Q: What does rMS-RPBEl give for Ag2GaAlSe4 (space group I-42m, No. 121)?
A: The volume is 25.3 Å³ per atom.

Task: estimate the BLYP result for Mo4CuAl3 (space group P3m1, No. 156).
Answer: density of states within about 0.2 eV of the Fermi level 0.798 states/eV per atom

Task: estimate the DFT (PBEsol) result for Mg2CdHgTe4 (space group P3m1, No. 156).
Answer: elastic Debye temperature 157.0 K

When GaSb (F-43m) is measured, the highest zone-centre phonon is 226 cm⁻¹ (by Raman scattering, on a bulk sample).
Task: estimate the DFT (PBEsol) result for zinc-blende GaSb (space group F-43m) (remark: without LO-TO splitting).
Answer: top optical phonon 219 cm⁻¹